Calculated properties

1. ordered Hg0.5Cd0.5Se0.5Te0.5 (space group Pmm2), -4.5% biaxial strain in (010), no Poisson relaxation: LDA strain energy per atom 48.04 meV per atom, direction-averaged in-plane stress σip (positive for tension) -6.128 GPa
2. β-AgLi (space group Pm-3m): r²SCAN volumetric mass density 6.180 g/cm^3, mean nearest-neighbor separation 2.716 angstrom, lattice parameter a 3.136 angstrom, average nearest-neighbor distance at the 8-coordinate Li site 2.716 angstrom [measured: density 5.99 g/cm³ (CsCl type), a = 3.168 Å (X-ray diffraction)]
3. Ag2CuPd3Sn2 (space group Pmm2): MACE-MPA-0 (machine-learned potential) ΔHf -0.24 eV per atom
4. SrMnSi2 (space group I4/mmm), at 4 GPa: GGA-PBEsol magnetic moment 0.49 μB/atom
5. Al3La2LuO9 (space group Cmmm): AM05 (remark: doubtful: it includes the strain energy of another functional's geometry) ΔHf -3.39 eV per atom
6. FeMn3Si4 (space group R3), strained +3% in shear between [0001] and [11-20]: SevenNet-l3i5 (machine-learned potential) strain energy per atom 2.304 meV per atom, τ 2.151 GPa
7. ordered Hf0.2Zr0.4Ti0.4N (space group C2/m), -1% biaxial strain parallel to (001): GGA-PBE calculated energy band gap 0.00 eV
8. TaNbSe5 (space group Pm): r²SCAN density of states within about 0.2 eV of the Fermi energy 0.587 states/eV per atom
9. ZnSiO3 (space group R32), +4.5% uniaxial strain along [11-20], other dimensions held: GGA-PBEsol hole conductivity effective mass (directional harmonic mean) 1.264 m_e, strain energy per atom 17.78 meV per atom, uniaxial tensile stress (negative in compression) 13.93 GPa
10. 3C-CSi (space group F-43m): r2SCAN+D4 (remark: doubtful: it includes the strain energy of another functional's geometry) ΔHf -0.38 eV per atom [measured: formation enthalpy -65.3 kJ/mol (cubic, beta, 298.15 K)]
11. Al3BaMn6Ni2 (space group P6/mmm): GGA-PBE magnetic moment 0.00 μB/atom
12. F2Na4Se2Sr (space group P4/mmm): PBE+D3(BJ) lowest optical-branch frequency at the BZ center (negative for an imaginary mode) -25.87 1/cm
13. hexagonal La2O2S (space group P-3m1): B3LYP calculated energy band gap 4.62 eV
14. RbNaH2O2 (space group Pm): SevenNet-0 (machine-learned potential) volume 17.2 A^3/atom
15. AlAs3GaIn (space group P3m1), cell parameters taken from InGaAlP3: GGA-PBEsol lowest optical-branch frequency at the BZ center (negative for an imaginary mode) 29.76 1/cm
16. ordered NiGe0.5Si0.5 (space group Pmc21), -3% biaxial strain parallel to (001): GGA-PBEsol maximum first-shell Ni–neighbour separation r_max 2.792 angstrom, strain component in the direction normal to (001) 3.766 %